SrReO<sub>4</sub> (Cmcm) / DFT-r2SCAN / V/N: 13.7 Å3/atom
Sr<sub>10</sub>(O<sub>2</sub>)(PO<sub>4</sub>)<sub>6</sub> (P-6) / DFT-r2SCAN / V/N: 14.4 Å3/atom
Co8Ga7Ge5 (P3m1) / DFT-r2SCAN / V/N: 13.3 Å3/atom
NaY<sub>11</sub>C<sub>6</sub> (Cm) / DFT-r2SCAN / V/N: 23.4 Å3/atom
Ir<sub>3</sub>AuBi<sub>8</sub> (R-3) / r2SCAN+rVV10 / V/N: 25.3 Å3/atom
Cs<sub>2</sub>PbSnBr<sub>2</sub>Cl<sub>4</sub> (P2<sub>1</sub>/m) / r2SCAN+rVV10 / V/N: 33.7 Å3/atom
CsNaS (P6<sub>3</sub>/mmc) / rev-vdW-DF2 / V/N: 31.7 Å3/atom [measured: CsNaS (P4/nmm): volume 30.43 Å³/atom (diffraction)]
PbV2O7 (P-1) / r2SCAN+U / V/N: 17.2 Å3/atom
ScAg3Hg2 (C2/m) / DFT-r2SCAN / V/N: 19.4 Å3/atom
LaAl<sub>4</sub>C<sub>3</sub>N (C2/m) / DFT-r2SCAN / V/N: 12.5 Å3/atom
LaY2S4 (Cmcm) / DFT-r2SCAN / V/N: 24.1 Å3/atom
ZnTe (zinc telluride) (Pnnm) / r2SCAN+rVV10 / V/N: 28.6 Å3/atom [measured: ZnTe (F-43m): volume 28.22 Å³/atom (diffraction)]